Simulation summary

Formula; Space group; Case; Theory; Remark; Result; experimental value
In5N2As3; Imm2; -; GGA-PBEsol; without LO-TO splitting; ω_max(Γ) 524 cm-1; -
HfI6Ru; P-31m; +1.5% biaxial strain in the (0001) plane; HSE06+D3; -; "length of lattice vector a 7.468 Å; c-axis lattice parameter 6.458 Å; density 5.543 g/cc; mean distance to the closest neighbouring atom 2.728 Å; minimum first-shell distance around Ru 2.715 Å; first-shell Ru bond distance (max.) 2.715 Å"; -
Cd3Te5Zn2; R3m; +3% uniaxial strain along [11-20], other dimensions held; HSEsol; -; "calculated direct band gap 1.466 eV; total energy per atom referenced to zero strain 6.204 meV atom⁻¹; uniaxial stress (tension positive) 2.066 GPa"; Zn0.40Cd0.60Te (alloy, F-43m): band gap = 1.84 eV (film, 4.5 K, exciton photoluminescence plus binding energy)
ScIrRhGa; I-4m2; -; PBEsol+DMFT; -; "largest local d moment surviving at long times in the paramagnet 0.030 μB; maximum equal-time d-shell moment 1.186 μB; quasiparticle mass enhancement 1/Z 1.044"; -
Ta; Im-3m; -; HISS+SOC; -; "D(E) averaged from about 0.2 eV below to about 0.2 eV above EF 1.019 states/eV per atom; ⟨vF⟩ 6.932 10⁵ m/s"; -
MgCdSSe; Pmm2; +0.8% biaxial strain in the (010) plane; BEEF-vdW; -; "total energy per atom referenced to zero strain 0.721 meV atom⁻¹; mean biaxial stress (tension positive) 0.643 GPa"; -
Ni2STe; P-4m2; -; GGA-PBEsol; doubtful: the cell is unstable against strain in DFT; "elastic modulus C11 200.9 GPa; elastic modulus C12 70.04 GPa; elastic modulus C13 84.35 GPa; elastic modulus C33 97.56 GPa; elastic modulus C44 -100.2 GPa"; -
Hf3TaCN3; Pmm2; -; HSE06 hybrid DFT; -; calculated band gap Eg 0.0 eV; -
GaN2Y; P-4m2; -; AM05; -; "reciprocal of the direction-averaged inverse hole effective mass 1.380 m_e; G_VRH 32.10 GPa; Young's modulus E in the Hill approximation 89.00 GPa; elastic modulus C11 214.2 GPa; elastic modulus C12 65.65 GPa"; -
Hg4Zn4Se3S5; P1; -; MACE-MPA-0 (machine-learned potential); -; formation energy per atom -0.5 eV/atom; -
NbP2V; P-3m1; -; GGA-PBEsol; -; "elastic modulus C13 165.6 GPa; elastic modulus C33 380.9 GPa; elastic modulus C44 225.0 GPa; direction-averaged Drude plasma frequency 3.148 eV; ab-plane unscreened plasma frequency 3.089 eV; Drude plasma energy ħω_p along the c axis 3.263 eV"; -
B2NP; Pmn21; -2.25% uniaxial strain along [010], other dimensions held; PBEsol+D3; -; "total energy per atom referenced to zero strain 8.337 meV atom⁻¹; uniaxial stress (tension positive) -14.10 GPa"; -
AsBaHHg; P4/nmm; -; GGA-PBEsol; -; V/N 22 Å3/atom; -
AuPtTi; I4mm; -; DFT-LDA; -; calculated band gap Eg 0.0 eV; -
Mg2STe; P3m1; -; HSE06 hybrid DFT; -; lowest optical-branch frequency at the BZ center (negative for an imaginary mode) 66.41 cm-1; -
AlGaS2Se2Sr; Ama2; -; PBEsol+D3(BJ); -; electron band mass 0.52 m_e; -
Pt3Rh; Pmmm; -; GGA-PBEsol; -; V/N 15 Å3/atom; -
F2LiRb; Cmcm; -; GGA-PBEsol; without LO-TO splitting; ω_max(Γ) 501 cm-1; -
AsIn2P; P3m1; on the lattice of In2PSb; MACE-MPA-0 (machine-learned potential); without LO-TO splitting; ω_max(Γ) 290 cm-1; -
ScMg3; P63/mmc; -; r2SCAN+rVV10; -; V/N 23 Å3/atom; -
Br2Cl4Rb2Sn; I4/mmm; -; PET-MAD-S 1.6+D3(BJ) (machine-learned potential); -; V/N 30 Å3/atom; -
Au5Y; F-43m; -; HSE06 hybrid DFT; -; lowest optical-branch frequency at the BZ center (negative for an imaginary mode) 17.74 cm-1; -
Al2Mo3W3; R32; -; r2SCAN meta-GGA; -; D(E) averaged from about 0.2 eV below to about 0.2 eV above EF 0.426 states/eV per atom; -
Mg3S3SeZn; R3m; on the lattice of CdMg3S3Se; r2SCAN meta-GGA; -; "mean distance to the closest neighbouring atom 2.472 Å; average distance from the Zn site to its 4 nearest neighbors 2.447 Å"; -
Ag5CuLa4Pt2; Fmm2; -; r2SCAN meta-GGA; -; "D(E) averaged from about 0.4 eV below to about 0.4 eV above EF 0.646 states/eV per atom; maximum zone-centre phonon frequency ω_max of the modelled cell 180.7 cm-1"; -
Ca2HfP3SbZr; Pm; +0.5% biaxial strain in the (001) plane; TASK; -; D(E) averaged from about 0.2 eV below to about 0.2 eV above EF 0.088 states/eV per atom; -
Mg4Hg2Te5S; P1; -; PET-OMAD-S (machine-learned potential); -; "G_VRH 11.06 GPa; Young's modulus E in the Hill approximation 30.23 GPa; maximum zone-centre phonon frequency ω_max of the modelled cell 318.2 cm-1; mixing energy relative to Mg2HgTe3 and Mg2HgS3 in the Cc structure 26.57 meV atom⁻¹; Poisson's ratio (Hill) 0.367; longitudinal acoustic velocity (polycrystalline average) 3.216 km/s"; -
AlZn2; P-3m1; -; MACE-MPA-0 (machine-learned potential); -; formation energy per atom 0.0 eV/atom; -
BaGa4La; P6/mmm; -; GGA-PBEsol; -; "resistivity–mean free path product in the basal plane 21.26 10⁻¹⁶ Ω m²; ρ × λ parallel to the c axis 325.2 10⁻¹⁶ Ω m²; Poisson's ratio (Hill) 0.206; longitudinal acoustic velocity (polycrystalline average) 4.223 km/s; polycrystalline transverse sound velocity 2.570 km/s; Debye characteristic temperature from elastic data 287.8 K"; -
Li2Sn3Ti6Zn; C2/m; -; r2SCAN meta-GGA; -; "longitudinal acoustic velocity (polycrystalline average) 5.381 km/s; polycrystalline transverse sound velocity 3.018 km/s; Debye characteristic temperature from elastic data 386.8 K"; -
Cl2F4ScTl; C2/m; -; r2SCAN meta-GGA; without LO-TO splitting; ω_max(Γ) 503 cm-1; -
Ag2CoInPd; P3m1; -; HSE06 hybrid DFT; without LO-TO splitting; ω_max(Γ) 212 cm-1; -